DFT results

compound	symmetry	system	functional	remark	result	measured
ThFe2	Fd-3m	-	MACE-MPA-0 (machine-learned potential)	-	V/N 16.8 Å3/atom	ThFe2 (I4/mmm): volume 26.69 Å³/atom (diffraction)
Ni₄AuCuSn₂	#38	uniaxial [100] strain of +0.5%	DFT (PBEsol)	-	cell length a 4.327 angstrom; b-axis lattice constant 5.599 angstrom; unit cell dimension c 8.996 angstrom; ρ 11.16 g/cm^3; mean NN distance 2.565 angstrom; shortest Cu–X distance (X in the first shell) 2.549 angstrom	-
LaMgSi	#109	-	LAK	-	calculated E_gap 0.00 eV	-
SnReS2Se2	P3m1	-	r2SCAN+rVV10	doubtful: it includes the strain energy of another functional's geometry	heat of formation -0.18 eV atom⁻¹	-
InBNP	P-6m2	-	rev-vdW-DF2	without LO-TO splitting	maximum zone-center phonon frequency (no LO-TO splitting) 408 cm-1	-
Hf₄CN₃	#166	uniaxial [0001] strain of +3%	PET-OMat-S (machine-learned potential)	-	V/N 12.1 Å3/atom	-
Ba₂Zr₂Se₃Te₃	#38	-	PET-OMat-S (machine-learned potential)	-	heat of formation -1.39 eV atom⁻¹	-
ScZnGaO4	R3m	-	DFT-LDA	doubtful	directionally averaged hole effective mass (harmonic mean) 1.286 m0	-
GaInAsSb	#156	-	DFT-LDA	-	C44 23.13 GPa	-
GaAl₂As₃	#119	-	DFT (PBEsol)	-	bulk modulus B 71 GPa	-
CdGa2S4	Fd-3m	-	r2SCAN meta-GGA	doubtful: it includes the strain energy of another functional's geometry	heat of formation -0.75 eV atom⁻¹	-
perovskite cesium cadmium fluoride	-	uniaxial [110] strain of -2%	DFT (PBEsol)	without LO-TO splitting	maximum zone-center phonon frequency (no LO-TO splitting) 397 cm-1	-
NaCdNiF₆	#163	-	PBE+U	-	maximum local spin moment 2.330 μB	-
CrTiNbN3	P3m1	-	PET-OMat-S (machine-learned potential)	-	heat of formation -1.06 eV atom⁻¹	-
C15 MgZn2	Fd-3m	-3% biaxial strain in the (001) plane, other dimensions held	revPBE	-	DOS within ~0.2 eV of EF 0.221 states/eV per atom	-
Cu3Sb2P4	P-43m	-	r2SCAN meta-GGA	-	DOS within ~0.2 eV of EF 0.515 states/eV per atom	-
BeSiN2	P-6m2	-	DFT-LDA	doubtful; without LO-TO splitting	maximum zone-center phonon frequency (no LO-TO splitting) 1068 cm-1	-
Al₂CS	#156	-	MACE-MPA-0 (machine-learned potential)	-	bulk modulus B 106 GPa	-
Co₂Pt₂SiGe	#187	under an applied pressure of 4 GPa	MACE-MPA-0 (machine-learned potential)	-	V/N 12.9 Å3/atom	-
ScTl₃C₃	#194	-	PET-OMat-S (machine-learned potential)	without LO-TO splitting	maximum zone-center phonon frequency (no LO-TO splitting) 511 cm-1	-
Fe₃Co₄Ni₂Sn₃	#164	-	r2SCAN meta-GGA	-	total magnetic moment per atom 1.34 μB per atom	-
HfSnS₃Se	#156	-	PBE+D3(BJ)	-	heat of formation -1.03 eV atom⁻¹	-
Se₅S	#1	uniaxial [001] strain of +1%	r2SCAN+D3(BJ)	-	conduction-band effective mass 0.28 m0	-
InAlO₃	#155	-	optB88-vdW	-	conduction-band effective mass 0.24 m0	-